Within r2SCAN+SOC, Hf2Ge (I4/mcm) (uniaxial [110] strain of -1%) is found to have a density of states within about 0.2 eV of the Fermi energy of 0.336 states/eV per atom, a strain energy E_s of 1.363 meV per atom and a uniaxial tensile stress (negative in compression) of -2.305 GPa. Within HLE17, MnOsAl (P4/nmm) (uniaxial [100] strain of +1%) is found to have a computed band gap of 0.00 eV. Within r2SCAN meta-GGA, La4Pd3O8 (I4/mmm) is found to have a V/N of 14.7 Å3/atom. Within vdW-DF, CaPdAuZn (R3m) is found to have an E_f of -0.66 eV per atom. barium bismuthate (P-1) was studied in DFT (PBEsol), where its V/N equals 16.4 Å3/atom. Experiment gives BaBiO3 (C2/m) a volume of 16.35 Å³/atom (diffraction). Within PBEsol+SOC, VTa5Pt2 (P-4m2) is found to have a density of states within about 0.2 eV of the Fermi energy of 1.128 states/eV per atom, a largest atomic spin magnetic moment of 0.451 μB and a largest magnitude of the atomic orbital moment μ_L of 0.019 μB. Sc4Al3N7 (R3m) was studied in DFT (PBEsol), where its V/N equals 9.9 Å3/atom. Within HSE06 hybrid DFT, HfTiB4 (P6/mmm) is found to have an E_f of -1.11 eV per atom. Ba3SrHf2S8 (C2) was studied in WC, where its V/N equals 29.2 Å3/atom. Ti3Mo5 (Amm2) was studied in r2SCAN meta-GGA, where its V/N equals 15.8 Å3/atom. Within WC, Cd4HgS5 (R3m) is found to have a computed band gap of 0.65 eV. In3NSb2 (I-4m2) was studied in r2SCAN meta-GGA, where its a equals 4.267 Å, its lattice parameter c equals 18.00 Å, its calculated density equals 6.102 g/cc and its average nearest-neighbor distance equals 2.549 Å. Within DFT-LDA, NbSnS2Se2 (P-3m1) is found to have a density of states within about 0.2 eV of the Fermi energy of 0.345 states/eV per atom. In2GeBr2I2 (C2/m) was studied in DD-RSH-CAM, where its computed band gap equals 1.68 eV. InGa5As6 (R3) was studied in r2SCAN meta-GGA, where its frequency of the lowest Γ-point optical mode (negative values denote imaginary frequencies) equals 55.89 cm-1. Within r2SCAN+D3(BJ), SbI3Br2Cl6 (P-1) (at 1.5 GPa) (remark: without LO-TO splitting) is found to have a highest optical phonon frequency at Γ of 367 cm-1. Mo2Al (Fmmm) was studied in DFT (PBEsol), where its Hill-averaged Poisson ratio equals 0.310, its longitudinal wave speed c_L in a polycrystal equals 6.436 km/s, its isotropic aggregate V_S equals 3.380 km/s and its Debye temperature (elastic) equals 454.9 K. Within r2SCAN meta-GGA, Rb2CdFCl3 (Immm) is found to have an effective mass of electrons of 0.48 m_0. Within DD-PBE0, Cu2InGaO4 (P2/m) is found to have a computed E_g (direct) of 2.286 eV. Within PET-MAD-S 1.6 (machine-learned potential), Ta2W4Nb (R-3m) is found to have a V/N of 16.8 Å3/atom. InAl4P5 (R3m) was studied in r2SCAN meta-GGA, where its calculated density equals 2.913 g/cc, its average nearest-neighbor distance equals 2.382 Å, its a equals 3.931 Å, its lattice parameter c equals 48.25 Å and its mean distance d_avg of the 4 nearest atoms from the P site equals 2.410 Å. SrHg2Ge2 (I4/mmm) was studied in PBEsol+D3(BJ) (remark: doubtful: it includes the strain energy of another functional's geometry), where its E_f equals -0.31 eV per atom. Na4Li2PSb (Amm2) was studied in HSE06 hybrid DFT, where its computed E_g (direct) equals 1.378 eV. Within r2SCAN meta-GGA, ScHfZr3 (Cm) (+0.8% biaxial strain in the (001) plane) is found to have a computed band gap of 0.00 eV.